Computed values

TiFe5Co6 (space group P2/m) by MACE-MPA-0 (machine-learned potential) (remark: without LO-TO splitting) -> highest Γ-point phonon frequency 278 cm-1
MnCuHg2 (space group P4/mmm, tetragonal) by MACE-MPA-0 (machine-learned potential) (remark: without LO-TO splitting) -> highest Γ-point phonon frequency 158 cm-1
Zn2GaAl3O8 (space group R-3m, rhombohedral) by GGA-PBEsol (remark: without LO-TO splitting) -> highest Γ-point phonon frequency 734 cm-1
RuNiAl2 (space group P21, monoclinic) by SevenNet-l3i5 (machine-learned potential) (remark: without LO-TO splitting) -> highest Γ-point phonon frequency 357 cm-1
HfZr2S6 (space group P-3m1) by MACE-MPA-0 (machine-learned potential) (remark: without LO-TO splitting) -> highest Γ-point phonon frequency 328 cm-1
2H-Si0.5Ge0.5, -3% axial strain in the [11-20] direction by Tersoff (force field) (remark: without LO-TO splitting) -> highest Γ-point phonon frequency 465 cm-1; vs observed: Si0.5Ge0.5 (diamond-type random alloy, Fd-3m): highest zone-centre phonon 490 cm⁻¹ (film, 300 K, Raman scattering)
BN (space group Fmm2, orthorhombic), P = 4 GPa by LDA (remark: without LO-TO splitting) -> highest Γ-point phonon frequency 1413 cm-1; vs observed: BN (hexagonal, P63/mmc) at ambient pressure: highest zone-centre phonon 1370 cm⁻¹ (Lorentz oscillator parameters from literature infrared data)
In3AsSb2 (space group Imm2, orthorhombic), -1.5% axial strain in the [100] direction by GGA-PBE (remark: without LO-TO splitting) -> highest Γ-point phonon frequency 198 cm-1
ZrTiO4 (space group I-4m2), -1.5% uniaxial strain along [001] by GGA-PBE (remark: without LO-TO splitting) -> highest Γ-point phonon frequency 632 cm-1; vs observed: unstrained ZrTiO4 (alloy, Pbcn): highest zone-centre phonon 799 cm⁻¹ (Raman spectroscopy)
ordered Cd0.5Zn0.5Se (space group P-4m2, tetragonal) by Stillinger-Weber (force field) (remark: without LO-TO splitting) -> highest Γ-point phonon frequency 315 cm-1
PtNi3Ge2Si2 (space group P4mm, tetragonal) by SevenNet-l3i5 (machine-learned potential) (remark: without LO-TO splitting) -> highest Γ-point phonon frequency 351 cm-1
AlIn (space group P4/mmm), +4.5% uniaxial strain along [001] by GGA-PBE (remark: without LO-TO splitting) -> highest Γ-point phonon frequency 188 cm-1
KLi6BiO6 (space group R-3m), +0.5% uniaxial strain along [1-100] by GGA-PBE (remark: without LO-TO splitting) -> highest Γ-point phonon frequency 549 cm-1
L10 NiPt (space group P4/mmm) by EAM (force field) (remark: without LO-TO splitting) -> highest Γ-point phonon frequency 245 cm-1
GaS (space group R-3m, rhombohedral) by LDA (remark: without LO-TO splitting) -> highest Γ-point phonon frequency 371 cm-1; vs observed: GaS (3R rhombohedral R-3m): highest zone-centre phonon 362 cm⁻¹ (film, Raman)
ordered Hf0.5Zr0.5O2 (space group Cmmm, orthorhombic), +1% axial strain in the [001] direction by GGA-PBE (remark: without LO-TO splitting) -> highest Γ-point phonon frequency 761 cm-1
Ti (space group P6/mmm), -0.5% uniaxial strain along [11-20] by PET-OMAD-S (machine-learned potential) (remark: without LO-TO splitting) -> highest Γ-point phonon frequency 205 cm-1
InGaAlSb3 (space group P3m1) by PET-MAD-S 1.6 (machine-learned potential) (remark: without LO-TO splitting) -> highest Γ-point phonon frequency 320 cm-1
Cs2YAgF6 (space group Fm-3m, cubic) by r²SCAN (remark: without LO-TO splitting) -> highest Γ-point phonon frequency 495 cm-1
CrMoO6 (space group P4/mmm, tetragonal) by GGA-PBE (remark: without LO-TO splitting) -> highest Γ-point phonon frequency 778 cm-1
Pb2Zn2S3Se (space group P3m1, trigonal) by PET-OMat-S (machine-learned potential) (remark: without LO-TO splitting) -> highest Γ-point phonon frequency 293 cm-1
NbP (space group P-6m2, hexagonal), -2.25% isotropic strain within the (10-10) plane by optB88-vdW (remark: without LO-TO splitting) -> highest Γ-point phonon frequency 379 cm-1; vs observed: unstrained NbP (non-centrosymmetric body-centred tetragonal (NbAs type), I41md): highest zone-centre phonon 389.2 cm⁻¹ (single crystal, 300 K, polarized micro-Raman)
IrCo6 (space group Cmcm, orthorhombic) by PET-OMat-S (machine-learned potential) (remark: without LO-TO splitting) -> highest Γ-point phonon frequency 313 cm-1
Na3CaLaSe4 (space group P-43m, cubic) by GGA-PBEsol (remark: without LO-TO splitting) -> highest Γ-point phonon frequency 255 cm-1
cubic NaTaO3 (space group Pm-3m), -3% uniaxial strain along [001] by GGA-PBE (remark: without LO-TO splitting) -> highest Γ-point phonon frequency 677 cm-1
InGaAlAs3 (space group P3m1), +1.5% uniaxial strain along [11-20], other dimensions held by GFN1-xTB (tight binding) (remark: without LO-TO splitting) -> highest Γ-point phonon frequency 320 cm-1
HfWVC3 (space group P-3m1, trigonal), P = 15 GPa by GGA-PBE (remark: without LO-TO splitting) -> highest Γ-point phonon frequency 730 cm-1
NiBr2, nanosheet by PET-OMat-S (machine-learned potential) (remark: without LO-TO splitting) -> highest Γ-point phonon frequency 203 cm-1
Cd2Hg3S3Se2 (space group R3m) by MACE-MPA-0 (machine-learned potential) (remark: without LO-TO splitting) -> highest Γ-point phonon frequency 255 cm-1
Cs2NaBiF6 (space group P4/mmm, tetragonal) by PET-MAD-S 1.6 (machine-learned potential) (remark: without LO-TO splitting) -> highest Γ-point phonon frequency 441 cm-1
CsHfF3 (space group Pm-3m, cubic) by PET-OMat-S (machine-learned potential) (remark: without LO-TO splitting) -> highest Γ-point phonon frequency 285 cm-1
MgHgZn2S4 (space group P3m1, trigonal) by MACE-MPA-0 (machine-learned potential) (remark: without LO-TO splitting) -> highest Γ-point phonon frequency 358 cm-1